Computed values

magnesium aluminum zirconium oxide (MgAl₂ZrO₆) [Imm2] by PBEsol => lattice parameter a 5.133 Å, b lattice parameter 7.446 Å, c 4.974 Å, mass per unit volume 4.638 g cm⁻³, average nearest-neighbor distance ⟨d_NN⟩ 1.909 Å
NbSF₂ [P4/mmm] by PBEsol => lattice parameter a 4.052 Å, c 4.677 Å, mass per unit volume 3.525 g cm⁻³, average nearest-neighbor distance ⟨d_NN⟩ 2.104 Å, smallest first-neighbour distance of niobium 2.026 Å, first-shell Nb bond distance (max.) 2.026 Å
orthorhombic TiNiSi, (010) plane strained biaxially by -1% by PBEsol => lattice parameter a 6.032 Å, b lattice parameter 3.660 Å, c 6.883 Å, mass per unit volume 5.886 g cm⁻³, average nearest-neighbor distance ⟨d_NN⟩ 2.373 Å, smallest first-neighbour distance of silicon 2.281 Å [measured: TiNiSi (Pnma): a = 6.139 Å (powder, Guinier X-ray diffraction, on the paper's own axes)]
W-Mo-Ru compound WMoRu₆ [P6̄m2] by PBEsol => lattice parameter a 5.441 Å, c 4.316 Å, mass per unit volume 13.30 g cm⁻³, average nearest-neighbor distance ⟨d_NN⟩ 2.668 Å, smallest first-neighbour distance of ruthenium 2.668 Å, first-shell Ru bond distance (max.) 2.730 Å
Ge₃Si₂C₃ [P3m1] by rev-vdW-DF2 => lattice parameter a 3.082 Å, c 14.09 Å, mass per unit volume 4.443 g cm⁻³, average nearest-neighbor distance ⟨d_NN⟩ 1.905 Å
tantalum tungsten molybdenum sulfide (TaWMo₂S₈) [Pmm2], uniaxial strain ε = +0.8% along [001] by PBE+D3(BJ) => lattice parameter a 3.187 Å, b lattice parameter 11.95 Å, c 5.577 Å, mass per unit volume 6.356 g cm⁻³, average nearest-neighbor distance ⟨d_NN⟩ 2.413 Å, smallest first-neighbour distance of sulfur 2.408 Å
HgZn₂PAs [P4mm] by PBE+D3(BJ) (remark: doubtful) => lattice parameter a 3.959 Å, c 6.648 Å
Mo₂O₃S₃ [C2/m], at 2.5 GPa by PBEsol => lattice parameter a 8.413 Å, b lattice parameter 9.274 Å, c 3.743 Å, mass per unit volume 3.822 g cm⁻³, average nearest-neighbor distance ⟨d_NN⟩ 2.041 Å, smallest first-neighbour distance of oxygen 1.865 Å
Sn₄SSe₇ [Pm] by r²SCAN+D3(BJ) => lattice parameter a 6.588 Å, b lattice parameter 3.806 Å, c 12.38 Å, mass per unit volume 5.668 g cm⁻³, average nearest-neighbor distance ⟨d_NN⟩ 2.680 Å, cell angle beta (conventional cell) 90.01 degrees
TaNbP4 [Cm] by PBE => lattice parameter a 8.900 Å, b lattice parameter 3.287 Å, c 7.552 Å, mass per unit volume 6.846 g cm⁻³, average nearest-neighbor distance ⟨d_NN⟩ 2.468 Å, cell angle beta (conventional cell) 119.1 degrees
magnesium cadmium zinc oxide (MgCd₂Zn₂O₅) [C2/m] by PBE => lattice parameter a 10.00 Å, b lattice parameter 4.552 Å, c 7.114 Å, mass per unit volume 6.605 g cm⁻³, average nearest-neighbor distance ⟨d_NN⟩ 2.153 Å, cell angle beta (conventional cell) 134.4 degrees
Ti₂NbCN₂ [P3̄m1], (0001) plane strained biaxially by -3% by PBEsol => lattice parameter a 2.935 Å, c 7.699 Å, mass per unit volume 6.612 g cm⁻³, average nearest-neighbor distance ⟨d_NN⟩ 2.112 Å, smallest first-neighbour distance of carbon 2.101 Å, first-shell C bond distance (max.) 2.101 Å
Ti-Mo-Fe compound TiMo₃Fe₈ [P3m1], uniaxial strain ε = -1% along [0001] by LDA => lattice parameter a 4.610 Å, c 7.378 Å, mass per unit volume 9.570 g cm⁻³, average nearest-neighbor distance ⟨d_NN⟩ 2.382 Å, smallest first-neighbour distance of molybdenum 2.658 Å, first-shell Mo bond distance (max.) 2.841 Å
Ca₃CoO₄F [I4/mcm] by PBE+U => lattice parameter a 6.421 Å, c 11.13 Å
indium gallium aluminum antimonide (In₃GaAl₂Sb₆) [P4̄m2] by PBEsol => lattice parameter a 4.488 Å, c 18.89 Å, mass per unit volume 5.230 g cm⁻³, average nearest-neighbor distance ⟨d_NN⟩ 2.712 Å, smallest first-neighbour distance of antimony 2.678 Å, first-shell Sb bond distance (max.) 2.804 Å
Sn3GeO8 [C2/m], -3% biaxial strain in the (001) plane by PBEsol => lattice parameter a 9.032 Å, b lattice parameter 6.089 Å, c 4.885 Å, mass per unit volume 6.882 g cm⁻³, average nearest-neighbor distance ⟨d_NN⟩ 1.952 Å, smallest first-neighbour distance of tin 2.011 Å
CoAsO₃ [R3c], (0001) plane strained biaxially by +2% by PBEsol => lattice parameter a 5.349 Å, c 12.84 Å, mass per unit volume 5.697 g cm⁻³, average nearest-neighbor distance ⟨d_NN⟩ 1.922 Å, smallest first-neighbour distance of oxygen 1.919 Å, first-shell O bond distance (max.) 1.953 Å
niobium tungsten vanadium oxide (NbWV₂O₈) [P2/m], uniaxial strain ε = -1.5% along [100] by PBE => lattice parameter a 4.677 Å, b lattice parameter 2.942 Å, c 9.577 Å, mass per unit volume 6.385 g cm⁻³, average nearest-neighbor distance ⟨d_NN⟩ 1.969 Å, smallest first-neighbour distance of oxygen 1.930 Å
sodium antimonide (Na₃Sb) [Pmm2] by r²SCAN => lattice parameter a 3.448 Å, b lattice parameter 5.409 Å, c 6.064 Å, mass per unit volume 2.801 g cm⁻³, average nearest-neighbor distance ⟨d_NN⟩ 3.256 Å, smallest first-neighbour distance of antimony 3.209 Å [measured: Na3Sb (Na3As type, P63/mmc): density 2.67 g/cm³]
Ga₂Al₄N₃Sb₃ [P3m1], at 1 GPa by r²SCAN+rVV10 => lattice parameter a 3.112 Å, c 24.70 Å, mass per unit volume 5.247 g cm⁻³, average nearest-neighbor distance ⟨d_NN⟩ 2.200 Å, smallest first-neighbour distance of nitrogen 1.866 Å, first-shell N bond distance (max.) 2.078 Å
scandium indium gallium oxide (Sc₂InGaO₆) [R3] by PBEsol => lattice parameter a 5.301 Å, c 14.00 Å, mass per unit volume 5.418 g cm⁻³, average nearest-neighbor distance ⟨d_NN⟩ 2.018 Å, smallest first-neighbour distance of indium 2.113 Å, first-shell In bond distance (max.) 2.266 Å
Li2BiNbO6 [R3] by PBEsol => lattice parameter a 5.221 Å, c 14.01 Å, mass per unit volume 6.202 g cm⁻³, average nearest-neighbor distance ⟨d_NN⟩ 1.970 Å, smallest first-neighbour distance of oxygen 1.927 Å, first-shell O bond distance (max.) 2.355 Å
Ba-Sr-V compound Ba₆SrV₁₀ [R3̄m] by PBE => lattice parameter a 6.228 Å, c 46.24 Å
ruthenium cobalt silicide (RuCo₂Si₆) [Immm] by PBEsol => lattice parameter a 3.770 Å, b lattice parameter 5.580 Å, c 11.33 Å, mass per unit volume 5.397 g cm⁻³, average nearest-neighbor distance ⟨d_NN⟩ 2.320 Å